Simulation summary

compound	symmetry	system	experimental value	functional	result
Rb₂InLuS₄	#10	on the lattice of Rb2InScS4	-	optPBE-vdW	theoretical minimum direct band gap 1.539 eV
Mg4TaVAs6	Cm	-	-	DFT (r2SCAN)	theoretical minimum direct band gap 0.734 eV
WSSe	#160	at 4 GPa	WSSe (alloy, P63/mmc): optical gap 1.77 eV (1 layer, micro-photoluminescence peak)	HSE06+D3(BJ)	theoretical minimum direct band gap 2.331 eV
LaInCu₂O₄	#164	on the lattice of LaYCu2O4	-	GW (G0W0@r2SCAN)	theoretical minimum direct band gap 1.428 eV
Ga3P2Sb	I-4m2	-	Ga3P2Sb (alloy, F-43m): band gap 1.65 eV (film)	hybrid DFT (HSE06)	theoretical minimum direct band gap 1.285 eV
Rb₃BAs₂	#15	at 3 GPa	-	DFT (PBEsol)	theoretical minimum direct band gap 1.721 eV
MgCdZn3S5	R3m	-1% uniaxial strain along [1-100]	-	hybrid DFT (HSE06)	theoretical minimum direct band gap 2.859 eV
ordered Cs₀.₂₅Rb₀.₇₅Sr₀.₅Ca₀.₅As	#42	at 0.5 GPa	-	DFT (PBEsol)	theoretical minimum direct band gap 1.243 eV
Hg3ZnSe4	Amm2	at 2 GPa	-	hybrid DFT (HSE06)	theoretical minimum direct band gap 0.366 eV
fluorite-type germanium dioxide	-	-	GeO2 (rutile, P42/mnm): band gap 4.68 eV (10 K, optical absorption)	hybrid DFT (HSE06)	theoretical minimum direct band gap 3.188 eV; energy relative to the Pa3̄ phase 548.0 meV atom⁻¹
InGaAl2N4	R-3m	-3% uniaxial strain along [0001]	-	SCAN	theoretical minimum direct band gap 3.083 eV
CuPt-ordered Ga₀.₅Al₀.₅As	#160	at 0.5 GPa	-	MS2	theoretical minimum direct band gap 1.328 eV
Ga₂SiSe	#122	-	-	hybrid DFT (HSE06)	theoretical minimum direct band gap 1.862 eV
half-Heusler ZrRhBi	-	-2% biaxial strain in the (001) plane	-	hybrid DFT (HSE06)	theoretical minimum direct band gap 1.802 eV
MgMoO₄ (magnesium molybdate)	#15	-	MgMoO4 (C2/m): optical gap 4.97 eV (the energy at which the edge's Urbach tails converge, from 100 to 500 K, by optical absorption, on a single crystal)	DD-PBE0	theoretical minimum direct band gap 5.066 eV
Cu4Zr2Se3S3	Cm	-1.5% biaxial strain in the (001) plane	-	DFT (PBEsol)	theoretical minimum direct band gap 0.355 eV
ordered Ga₀.₂Al₀.₈N	#71	at 6 GPa	-	GW (G0W0@r2SCAN)	theoretical minimum direct band gap 5.426 eV
Li2ZnThTe4	P2/m	-	-	hybrid DFT (HSE06)	theoretical minimum direct band gap 1.300 eV; hole eff. mass (directional harmonic avg.) 0.455 m₀
Ba₃Sr₃P₃ICl₂	#8	-3.6% biaxial strain in the (001) plane	-	HSE12	theoretical minimum direct band gap 2.253 eV; elastic strain energy 18.49 meV atom⁻¹; mean biaxial stress (tension positive) -2.457 GPa
ordered AlP₀.₂₅As₀.₂₅Sb₀.₅	#25	-	-	PBEsol+D4+SOC	theoretical minimum direct band gap 0.705 eV
Al₅N₂P₃	#160	-2.4% uniaxial strain along [11-20], other dimensions held	-	hybrid DFT (HSE06)	theoretical minimum direct band gap 0.398 eV; elastic strain energy 5.759 meV atom⁻¹; uniaxial stress (tension positive) -4.951 GPa
LiNbO3-type magnesium titanate	#161	-1% uniaxial strain along [0001]	unstrained MgTiO3 (R-3): band gap 3.7 eV (298 K)	DD-r2SCANH	theoretical minimum direct band gap 5.784 eV
RbAcSe₂	#194	on the lattice of RbAcTe2	-	optB86b-vdW	theoretical minimum direct band gap 2.234 eV
SrMg₂TeO₆	#148	at 7.5 GPa	-	DFT (PBEsol)	theoretical minimum direct band gap 3.851 eV
YGaAl₂N₄	#25	+3.6% uniaxial strain along [010]	-	DFT (r2SCAN)	theoretical minimum direct band gap 2.802 eV
Hg2Cd4S3Se3	P3m1	on the lattice of Hg2Zn4S3Se3	-	GW (G0W0@r2SCAN)	theoretical minimum direct band gap 1.110 eV
LuInTe₂	#160	-	-	hybrid DFT (HSE06)	theoretical minimum direct band gap 1.859 eV
Al₄N₃P	#8	-	-	GAM	theoretical minimum direct band gap 0.903 eV
GeAsSe	#52	-3% biaxial strain in the (001) plane	-	r2SCAN+D3(BJ)-ATM	theoretical minimum direct band gap 2.120 eV
BaS₂ (barium disulfide)	#71	-	-	hybrid DFT (HSE06)	theoretical minimum direct band gap 2.541 eV
zinc-blende beryllium sulfide	-	-1% uniaxial strain along [110]	-	HSE12s	theoretical minimum direct band gap 6.845 eV
ordered Si₀.₂₅Sn₀.₇₅O₂	#12	-	-	HSEsol	theoretical minimum direct band gap 3.094 eV